{"compound": "As2Sn2Sr", "space_group": "No. 166", "method": "HSE06 hybrid DFT", "calculated band gap [eV]": 0.0}
{"compound": "InO4Rb2Sc", "space_group": "No. 82", "method": "HSE06 hybrid DFT", "calculated band gap [eV]": 4.5}
{"compound": "orthorhombic LaO3Sc", "method": "HSE06 hybrid DFT", "calculated band gap [eV]": 5.8, "observed": "band gap = 6.0 eV (onset of optical conductivity)"}
{"compound": "KLi12NaS7", "space_group": "No. 174", "method": "r2SCAN+rVV10", "volume [Å³ per atom]": 16}